Calculated properties

MoS6Se2W3 in Imm2, #44, Te(Se) center, 1 in 4 by evGW0@PBEsol -> computed largest gap near EF 1.151 eV, computed energy gap between occupied and unoccupied states 1.151 eV
KInBr3 in P-3, Sr substituting for K (9-fold site), 1 in 8 by DD-r2SCANH -> computed largest gap near EF 2.216 eV, computed energy gap between occupied and unoccupied states 1.831 eV, net spin magnetic moment per cell 1 μB, largest atomic spin magnetic moment 0.266 μB
3R-MoS2 in R3m, #160, Rh(Mo) center, 1 in 16 by sX-LDA -> computed largest gap near EF 0.754 eV, computed energy gap between occupied and unoccupied states 0.754 eV, net spin magnetic moment per cell 3 μB, largest atomic spin magnetic moment 0.663 μB
CuIn3P2Te2 in P-4m2, #115, Si(P) center, 1 in 8 by HSE06 -> computed largest gap near EF 0.800 eV, computed energy gap between occupied and unoccupied states 0.000 eV
AtH4N in P-43m, #215 by r2SCAN+rVV10 -> computed largest gap near EF 2.934 eV, computed energy gap between occupied and unoccupied states 2.934 eV
AsIn, B(In) center, 1 in 16 by r2SCAN0 -> computed largest gap near EF 1.355 eV, computed energy gap between occupied and unoccupied states 1.355 eV [measured: undoped AsIn (zincblende, F-43m): band gap = 0.35 eV (300 K)]
Nb2O5 in C2/m, Co substituting for Nb, 25% Co by HSE06 (remark: doubtful: the cells may be in different spin or electronic states, so their differences needn't come from the stated change) -> computed largest gap near EF 1.757 eV, computed energy gap between occupied and unoccupied states 1.757 eV [measured: Nb2O5 (phase not stated): band gap = 3.4 eV (n-type)]
trigonal LiNbO3, Se(O) center, 1 in 24 by LDA -> computed largest gap near EF 1.520 eV, computed energy gap between occupied and unoccupied states 1.520 eV [measured: undoped LiNbO3 (R3c): optical gap = 3.8 eV (single crystal, onset of fundamental absorption, approximate)]
Y2ScIn3Se6 in C2/m, Gd substituting for Y, 1 in 6 by HSE12 -> computed largest gap near EF 1.178 eV, net spin magnetic moment per cell 7 μB, largest atomic spin magnetic moment 7.046 μB
MgZn2O3 in P-3m1, neutral H interstitial, 48-atom cell by HSE06 -> computed largest gap near EF 2.921 eV, computed energy gap between occupied and unoccupied states 0.000 eV [measured: MgZn2O3 (alloy, P63mc): band gap = 3.99 eV (film, optical transmission)]
As2Ga4In3P5 in Cm, #8, P(As)^× center (next to 1 Ga and 3 In), 42-atom cell by TPSSh -> computed largest gap near EF 1.174 eV, computed energy gap between occupied and unoccupied states 1.174 eV
K2SnTeO6 in R3, neutral K interstitial, 40-atom cell by HSE06 -> computed largest gap near EF 4.082 eV, computed energy gap between occupied and unoccupied states 0.000 eV
IK2LaO6 in Fm-3m, #225, V(O)^× center, 40-atom cell by RS-DDH -> computed largest gap near EF 4.106 eV, computed energy gap between occupied and unoccupied states 4.106 eV
Mg3ZnSe4 in P-43m, Te substituting for Se, 1 in 16 by HSE06 -> computed largest gap near EF 3.043 eV, computed energy gap between occupied and unoccupied states 3.043 eV
MgNiO3 in R-3 by LDA -> computed largest gap near EF 1.045 eV, computed energy gap between occupied and unoccupied states 1.045 eV
KTaO3 in Pm-3m by LDA -> computed largest gap near EF 1.930 eV, computed energy gap between occupied and unoccupied states 1.930 eV [measured: band gap = 3.6 eV (perovskite)]
CsP2H3O6 in P-1, neutral O vacancy (site 3 of 6), 24-atom cell by PBEsol -> computed largest gap near EF 4.083 eV, computed energy gap between occupied and unoccupied states 4.083 eV
Mg3HgSe4 in P-43m, Sb substituting for Se, 1 in 16 by HSE06 (remark: doubtful: the run may have ended in a false, metastable or unconverged electronic or spin state) -> computed largest gap near EF 1.266 eV, computed energy gap between occupied and unoccupied states 0.000 eV
Fe2O5Ti in C2/c, #15, Mn(Fe) center, 1 in 8 by HSE06 -> computed largest gap near EF 2.529 eV, computed energy gap between occupied and unoccupied states 2.529 eV, net spin magnetic moment per cell 1 μB, largest atomic spin magnetic moment 4.045 μB [measured: undoped Fe2O5Ti (Cmcm): band gap = 2.18 eV]
orthorhombic Cu2GeS4Zn by LDA -> computed largest gap near EF 0.436 eV, computed energy gap between occupied and unoccupied states 0.436 eV [measured: band gap = 2.04 eV (orthorhombic)]
Ba3NaO6Ru in R-3c, #167, Co(Ru) center, 1 in 4 by r2SCAN+rVV10 (remark: not the ground state; doubtful) -> computed largest gap near EF 1.027 eV
As2GeMg in I-42d, #122 by HSE06 -> computed largest gap near EF 1.514 eV, computed energy gap between occupied and unoccupied states 1.514 eV
chalcopyrite GeMgP2 by optB88-vdW -> computed largest gap near EF 1.507 eV, computed energy gap between occupied and unoccupied states 1.507 eV [measured: GeMgP2 (sphalerite, F-43m): band gap = 2.0 eV]
Hf2MgO5 in Cmc2_1, #36, Hf(Mg)^× center, 32-atom cell by HISS -> computed largest gap near EF 5.036 eV, computed energy gap between occupied and unoccupied states 1.754 eV
Ca2O3V in Immm, #71, Vac(V)^× center, 36-atom cell by HSE06 (remark: doubtful) -> computed largest gap near EF 1.227 eV
GaO4ScZn in R3m, #160, P(O) center (next to 3 Sc and 1 Zn), 1 in 16 by B3LYP -> computed largest gap near EF 1.214 eV, computed energy gap between occupied and unoccupied states 0.000 eV, net spin magnetic moment per cell 1 μB, largest atomic spin magnetic moment 0.359 μB
MnO8Pt3, atomically thin sheet by PBEsol -> computed largest gap near EF 0.924 eV, computed energy gap between occupied and unoccupied states 0.924 eV
Ca2LaO6Ta in R-3, #148, Mo(Ta) center, 1 in 7 by HSE06 -> computed largest gap near EF 2.448 eV, computed energy gap between occupied and unoccupied states 1.906 eV, net spin magnetic moment per cell 1 μB, largest atomic spin magnetic moment 0.593 μB
tetragonal AgInS2, Sc(In) center, 1 in 8 by PBEsol -> computed largest gap near EF 0.541 eV, computed energy gap between occupied and unoccupied states 0.541 eV [measured: undoped AgInS2 (chalcopyrite, I-42d): band gap = 1.9 eV (direct, at unspecified low temperature, electroreflectance)]
BrOSc, Ti(Sc) center in a sheet, 1 in 8 by HSE06 -> computed largest gap near EF 2.812 eV, computed energy gap between occupied and unoccupied states 2.812 eV, net spin magnetic moment per cell 1 μB, largest atomic spin magnetic moment 0.763 μB
HLaS2 in P2_1/m, #11, H(i)^× center, 32-atom cell by PBEsol -> computed largest gap near EF 2.038 eV, computed energy gap between occupied and unoccupied states 0.000 eV
Cs2Se4Sn2Sr in C2/m, #12, V(Se)^× center (7-fold site), 27-atom cell by DD-r2SCANH -> computed largest gap near EF 1.643 eV, computed energy gap between occupied and unoccupied states 1.643 eV